Calculated properties

DFT-r2SCAN predicts that Ga3 In3 P1 Sb5 (No. 8) has a cell parameter a of 14.56 Å, a lattice constant b of 4.407 Å and a cell parameter along the c axis of 12.48 Å.
DFT-r2SCAN gives In substituting for Au in Au4Cu4Ge (I4/mmm) (1 in 12) a cell parameter a of 8.657 Å, a cell parameter along the c axis of 3.629 Å, an avg. dopant–NN distance (12 neighbors) of 2.875 Å and a per-atom volume change ΔV/V0 of 0.900 %.
r2SCAN+rVV10 predicts that Ba1 Cr1 F8 Sn2 (No. 2) has a cell parameter a of 4.201 Å, a lattice constant b of 6.324 Å and a cell parameter along the c axis of 7.121 Å.
rVV10 predicts that a Sb substitutional on Nb (Sb_{Nb}) (site 1 of 2) in niobium diselenide (No. 194) (1 in 12) has a cell parameter a of 3.585 Å, a cell parameter along the c axis of 24.88 Å, an avg. dopant–NN distance (6 neighbors) of 2.775 Å and a per-atom volume change ΔV/V0 of 2.558 %.
r2SCAN+rVV10 gives germanium telluride (No. 69) a cell parameter a of 5.950 Å, a lattice constant b of 5.953 Å, a cell parameter along the c axis of 12.13 Å, a mass density of 6.192 g/cm3, an avg. NN distance rNN of 2.772 Å and a mean Ge–neighbor distance (6 nearest neighbors) of 2.970 Å. When GeTe (R3m) is measured, the density is 6.19 g/cm³ (298 K).
DFT-r2SCAN gives Sc4Rh2CoPd (C2/m) a cell parameter a of 7.875 Å, a lattice constant b of 4.540 Å, a cell parameter along the c axis of 7.866 Å, a mass density of 6.906 g/cm3, an avg. NN distance rNN of 2.723 Å and a mean Pd–neighbor distance (14 nearest neighbors) of 2.986 Å.
DFT-r2SCAN predicts that Sr2NiCuP2 (P-6m2) has a cell parameter a of 3.990 Å, a cell parameter along the c axis of 8.812 Å, a mass density of 4.913 g/cm3, an avg. NN distance rNN of 2.589 Å and a smallest interatomic separation of 2.304 Å.
DFT-HSE06 gives Ruddlesden-Popper Ba2SnO4 (I4/mmm) a cell parameter a of 4.152 Å and a cell parameter along the c axis of 13.26 Å. As measured, Ba2SnO4 (I4/mmm) has a = 4.146, c = 13.29 Å (powder X-ray diffraction).
DFT-r2SCAN predicts that an Au substitutional on Al (Au_{Al}) in Al1 Co2 Si2 (No. 164) (1 in 6) has a cell parameter a of 3.930 Å, a cell parameter along the c axis of 4.584 Å, an avg. dopant–NN distance (6 neighbors) of 2.451 Å and a per-atom volume change ΔV/V0 of 1.908 %.
DFT-r2SCAN predicts that Re substituting for W in WMo2Al (P42/mmc) (1 in 8) has a cell parameter a of 4.929 Å, a cell parameter along the c axis of 4.992 Å, an avg. dopant–NN distance (14 neighbors) of 2.871 Å and a per-atom volume change ΔV/V0 of -0.308 %.
r2SCAN+D3(BJ) gives a N substitutional on S (N_{S}) (site 2 of 2) in S2 Se6 Ta1 W3 (No. 156) (1 in 6) a cell parameter a of 3.296 Å, a cell parameter along the c axis of 25.61 Å, an avg. dopant–NN distance (3 neighbors) of 2.020 Å and a per-atom volume change ΔV/V0 of -0.737 %.
DFT-PBEsol predicts that PbSe2 (Pnnm) has a cell parameter a of 5.666 Å, a lattice constant b of 7.336 Å and a cell parameter along the c axis of 4.458 Å.